First-principles data

full-Heusler MnRh2Ti
functional: GGA-PBE
remark: doubtful
avg. Fermi velocity vF: 3.513 10⁵ m/s

Hf2N2O [#15], under biaxial strain of -3% in the (001) plane, other dimensions fixed
functional: SevenNet-0 (machine-learned potential)
strain energy: 36.11 meV/atom
avg. in-plane stress (+ = tension): -16.26 GPa

calcite-type BFeO3
functional: GGA-PBEsol
remark: not the ground state; doubtful
density of electronic states g(E) within roughly 0.2 eV on either side of the Fermi level: 0.655 states/eV per atom
DOS spin polarization near EF: -29.01 %
largest local spin magnetic moment μ_spin: 3.851 μ_B
expt.: ordered moment = 4.7 μB (for Fe, 77 K)

GeS [#63]
functional: rev-vdW-DF2
V/N: 20.2 Å³ per atom
expt.: GeS (Pnma): volume = 20.54 Å³/atom (diffraction)